Mg2HgZn2Te5 (Imm2), neutral Hg interstitial, 30-atom cell, from the pure elements by PET-OMAD-S (machine-learned potential) → formation energy E_f 1.25 eV
La-Ag-Zn compound LaAgZn2 (Fm-3m), V_Zn^×, pure-element reservoirs, 32-atom supercell by LDA (remark: doubtful: it includes the strain energy of another functional's geometry) → formation energy E_f 0.76 eV
AsNb3P3Ta (Cm), As_P^× (site 6 of 6), pure-element reservoirs, 32-atom supercell by r²SCAN → formation energy E_f 0.77 eV
Ti-Au-Cu compound TiAu2Cu (P4/mmm) by EAM (force field) (remark: doubtful: it relaxed to a cell whose proportions differ from the given one's by over 8%) → bulk elastic modulus 120 GPa
hafnium sulfide Hf2S (P6_3/mmc), (11-20) face, film 8.4 angstroms in thickness by PBEsol → workfunction 3.50 eV
Sc-Pd-Cu compound Sc8PdCu2 (C2/m) by PBEsol → mean atomic volume 19.9 A^3/atom
cesium uranium iodide Cs2UI6 (P-3m1), (10-10) face, film 7.1 angstroms in thickness by PBEsol (remark: doubtful) → workfunction 3.78 eV
As4Ga2In3P (Cm), Ga_In^× (next to 2 As and 2 P), pure-element reservoirs, 30-atom supercell by HSE06 (remark: doubtful: it includes the strain energy of another functional's geometry) → formation energy E_f -0.15 eV
scandium indium gallium nitride Sc2In2GaN5 (R-3m), Ga_Sc^×, simulation box of 30 atoms by MN12-SX → theoretical largest gap near EF 2.321 eV, theoretical energy gap between occupied and unoccupied states 2.321 eV
Ti-Ru-Ir-Al compound TiRuIrAl, (110) surface slab, thickness of about 11 Å, with substitution of the outermost Al by Tl by LDA → workfunction 4.44 eV
Cs3RbAg2P2 (Pm), neutral P vacancy (9-fold site), 32-atom cell, from the pure elements by r2SCAN+D4+SOC (remark: doubtful) → formation energy E_f 3.07 eV
lanthanum yttrium scandium telluride La3Y2ScTe6 (P-1), I_Te (next to 3 La, 1 Sc and 2 Y), 1 out of 18 by LDA (remark: doubtful: it includes the strain energy of another functional's geometry) → substitutional energy 0.68 eV
Pd-Ni compound Pd2Ni (I4/mmm), (100) face, film 5.4 angstroms in thickness by HSEsol → DOS within ~0.2 eV of EF 0.336 states/eV per atom, spin polarization near the Fermi level -37.33 %, maximum spin magnetic moment on a single atom 1.340 Bohr magnetons
Nb3Rh (Pm-3n), Pb substituting for Rh, 1 in 8 by vdW-DF-cx (remark: doubtful: it includes the strain energy of another functional's geometry) → substitutional energy 1.83 eV
Pb2SSnTe2 (P3m1), (11-20) face, film 4.4 angstroms in thickness by HISS → theoretical smallest valence-to-conduction band gap at the same k-point 2.129 eV
Nb-Ir compound NbIr3 (P6_3/mmc), (10-10) face, film 9.6 angstroms in thickness by rVV10+SOC → theoretical band gap Eg 0.00 eV
Heusler Cu2GaSc (Fm-3m), (110) face, film 10.8 angstroms in thickness by r²SCAN → workfunction 3.95 eV
titanium zinc antimonide Ti8ZnSb2 (C2/m) by PET-MAD-S 1.6 (machine-learned potential) → enthalpy of formation -0.29 eV atom⁻¹
beta-P2Zn, Be_Zn (site 1 of 2), 1 out of 8 by HISS → theoretical largest gap near EF 1.834 eV, theoretical energy gap between occupied and unoccupied states 1.834 eV; vs experimental value: undoped P2Zn (beta, monoclinic, P21/c): band gap = 1.6 eV (exciton optical spectroscopy)
gallium aluminum phosphide Ga3Al5P8 (Amm2), V_P^× (site 6 of 6), simulation box of 32 atoms by HSE06 → theoretical energy gap between occupied and unoccupied states 0.000 eV, maximum spin magnetic moment on a single atom 0.068 Bohr magnetons
Mo-Ni compound MoNi8 (I4/mmm), (100) face, film 14.9 angstroms in thickness by PBEsol (remark: doubtful: the cells may be in different spin or electronic states, so their differences needn't come from the stated change) → workfunction 4.94 eV
CHf4N5Zr2 (C2/m), (010) face, film 14.5 angstroms in thickness by HSE06 → theoretical band gap Eg 0.00 eV
MnFe4Al3 (P4/mmm), (110) surface, 4.0 Å film by r²SCAN (remark: doubtful) → workfunction 4.29 eV
Co2Ge3O8 (C2/m) by PET-OMat-S (machine-learned potential) → bulk elastic modulus 145 GPa
Au-Cu-Sn compound Au2Cu2Sn (P4/mbm), (100) face, film 13.8 angstroms in thickness by PET-OMat-S (machine-learned potential) → surface formation energy 0.89 J m-2
Hg2STe2Zn (I-4m2), (100) face, film 8.7 angstroms in thickness by HSE06 → theoretical band gap Eg 1.33 eV
Co3Si7 (Im-3m), Ge substituting for Si (4-fold site), 7.14% Ge by PBEsol → theoretical energy gap between occupied and unoccupied states 0.123 eV
Pd-Sn compound PdSn (P6_3/mmc), (10-10) face, film 7.1 angstroms in thickness by HSE06 → workfunction 4.30 eV
Li5AlS4 (P21/m), neutral Al-on-S antisite (site 2 of 3), 40-atom cell by r²SCAN → mean outward displacement of first-shell atoms from the defect site 0.182 Å, displacement d_max of the most displaced host atom 0.405 Å
Zr2MnIr2NiAl2 (P-4m2), Ta substituting for Zr, 1 in 8 by r²SCAN → substitutional energy 0.04 eV
Bi2Cl2MgMnS4 (C2/m), (010) face, film 3.8 angstroms in thickness by HSE06 (remark: not the ground state) → electron affinity χ 3.64 eV
Ca2GeP2 (Cmc2_1), V_P^× (5-fold site), simulation box of 30 atoms by r²SCAN → displacement d_max of the most displaced host atom 0.355 Å